Compound  Symmetry  Case  Theory  Remark  Result  experimental value
rhombohedral Li3Al2  R-3m  biaxially strained by +3.6% in the (11-20) plane  r2SCAN  -  DOS within ~0.2 eV of E_F 0.188 states/eV per atom; energy relative to the unstrained structure 11.50 meV atom⁻¹; avg. in-plane stress (+ = tension) 3.217 GPa  -
TaWCrC  P-3m1  P-3m1 order with 17% unlike pairs  MACE-MPA-0 (machine-learned potential)  -  formation energy from the elements 0.02 eV/atom  -
orthorhombic CoNi2Si6  Immm  ε_[100] = -1.5%, uniaxial  PBEsol  -  lattice parameter along the a axis 3.722 Å; b-axis lattice constant 5.394 Å; c-axis length 11.32 Å; ρ 5.037 g/cm3; ⟨d_NN⟩ 2.298 Å; shortest bond length from Co to its first coordination sphere 2.294 Å  -
trigonal In3GaP4  P3m1  ε_[1-100] = +1%, uniaxial  SevenNet-0 (machine-learned potential)  -  mean atomic volume 25.1 Å^3/atom  -
α-tin(II) oxide  P4/nmm  -  PBE+D3(BJ)  -  C33 41.50 GPa; C44 29.51 GPa; ν_VRH 0.242  -
SnZnTe2  R-3m  at 3 GPa  PBE  -  DOS within ~0.2 eV of E_F 0.321 states/eV per atom; average Fermi velocity 8.413 10⁵ m/s  -
K6TaNbSe16  C2  -1% biaxial strain in the (001) plane  PBE  -  distance from niobium to the furthest atom in its first coordination sphere 2.674 Å; ε_⊥ (normal to the (001) plane) 1.122 %  -
orthorhombic GaAl7N8  Pmm2  ε_[001] = +1%, uniaxial  PBEsol  doubtful  directional harmonic mean hole mass ⟨1/m_h*⟩⁻¹ 1.095 m₀  -
In2PAs  R3m  -  PET-OMat-S (machine-learned potential)  -  lowest zone-center optical phonon frequency (negative if imaginary) 37.91 cm⁻¹  -
hexagonal SrIn2  P6/mmm  -  r2SCAN  -  ρ 5.654 g/cm3; ⟨d_NN⟩ 3.108 Å; lattice parameter along the a axis 4.953 Å; c-axis length 4.386 Å; In-site bond length averaged over the 3 nearest neighbours 2.860 Å  -
monoclinic divanadium pentoxide  Cm  fixed Ta2O5 cell  WC  -  computed band gap 1.42 eV  unstrained V2O5 (layered bulk V2O5, Pmmn): optical gap = 2.35 eV (optical measurement from earlier literature)
HfGe2SiO8  P3  +2.4% biaxial strain in the (0001) plane, other dimensions held  PBE  -  average electron effective mass 0.73 m₀  -
trigonal VW3S4Se4  P3m1  fixed TaW3S4Se4 cell  PBE+D3(BJ)  -  DOS within ~0.4 eV of E_F 0.156 states/eV per atom; spin polarization near E_F -23.74 %; maximum local spin moment 0.768 μ_B  -
ZrTiSn2S8  -  2D sheet  LAK  -  CBM depth below vacuum 5.65 eV  -
rhombohedral GaInN2  R-3m  biaxially strained by -1.2% in the (0001) plane  GFN1-xTB (tight binding)  -  mean atomic volume 12.4 Å^3/atom  -
NbWCN  Pmm2  -1.5% biaxial strain in the (010) plane  PET-OMat-S (machine-learned potential)  -  mean atomic volume 10.7 Å^3/atom  -
BiSbS3  -  2D sheet  PBE  -  lowest zone-center optical phonon frequency (negative if imaginary) 44.41 cm⁻¹  -
tetragonal Ti4NbN5  I4/mmm  -  LDA  doubtful  DOS within ~0.2 eV of E_F 0.416 states/eV per atom  -
orthorhombic PbAs2S4  Pnma  under 2 GPa  PBE  -  directional harmonic mean hole mass ⟨1/m_h*⟩⁻¹ 0.723 m₀  -
orthorhombic LuZrNO2  Pmma  -  r2SCAN  -  formation energy from the elements -2.62 eV/atom  -
rhombohedral MgCdSn2O6  R3  biaxially strained by +2% in the (0001) plane  GW (G0W0 from PBE)  -  computed band gap 2.59 eV  -
wilkmanite (trinickel tetraselenide)  C2/m  biaxially strained by +3% in the (010) plane  BLYP  -  DOS within ~0.2 eV of E_F 0.752 states/eV per atom; energy relative to the unstrained structure 9.925 meV atom⁻¹; avg. in-plane stress (+ = tension) 2.451 GPa  -
GaAs  F-43m  on the lattice of GaP  HSE06  -  computed band gap 1.90 eV  unstrained GaAs (F-43m): band gap = 1.4 eV (300 K)
Nb2TiRe  P2/m  +1.2% biaxial strain in the (001) plane  PBEsol  -  lowest zone-center optical phonon frequency (negative if imaginary) 143.2 cm⁻¹  -